Calculated properties

We ran PBE on α-MnTe [P6_3/mmc, No. 194] (uniaxially strained by -1.5% along [0001]) and found that its net moment is 0.00 μB per atom.
We ran PW91 on Ge2Sc2STe4 [Cm] (remark: doubtful) and found that its hole mass (harmonic mean over directions) is 0.390 m_e.
We ran LDA on Ga2B2N3As [Pmm2, No. 25] (external pressure of 2 GPa) and found that its calculated band gap is 1.18 eV.
We ran GFN1-xTB (tight binding) on chlorargyrite (AgCl) ((111) biaxial strain, ε∥ = -3%, ε⊥ = 0) and found that its energy relative to the unstrained cell is 16.91 meV/atom and its mean in-plane stress, positive in tension is -4.461 GPa.
When NiCuAl2 [P4/mmm] (+1.2% biaxial strain in the (001) plane) is calculated with PBEsol, the volume is 12.3 Å³ per atom.
We ran r2SCAN+rVV10 on alpha-quartz SiO2 ((0001) in-plane biaxial strain of -1%) (remark: doubtful) and found that its hole mass (harmonic mean over directions) is 3.382 m_e.
When Fe3Co4Pd5 [Pmmm] is calculated with optB86b-vdW, the calculated band gap is 0.00 eV.
When LiSrP [P-62m, No. 189] is calculated with PET-OMat-S (machine-learned potential), the bulk modulus is 43 GPa.
When TiCo2Al [P4/mmm] (-1.6% uniaxial strain along [001]) is calculated with LDA, the volume is 11.5 Å³ per atom.
We ran PBE on Ba2OI2 [Ibam, No. 72] and found that its lattice constant a is 7.760 Å, its lattice constant b is 14.04 Å, its lattice constant c is 6.870 Å, its density is 4.832 g/cm³, its mean distance to the nearest neighbour is 2.978 Å and its shortest distance from Ba to its first shell of neighbours is 2.541 Å. As measured, it has a = 7.492, b = 13.909, c = 6.747 Å (re-indexed published powder X-ray pattern, on the paper's own axes).
We ran MACE-MPA-0 (machine-learned potential) on Au3Ag3Sn2 [Amm2, No. 38] ((001) in-plane biaxial strain of -3.6%) and found that its energy relative to the unstrained cell is 9.406 meV/atom and its mean in-plane stress, positive in tension is -2.162 GPa.
When TiNiAl2 [Fm-3m, No. 225] is calculated with EAM (force field), the elastic constant C11 is 33.68 GPa, the elastic constant C12 is 81.32 GPa and the elastic constant C44 is 32.99 GPa.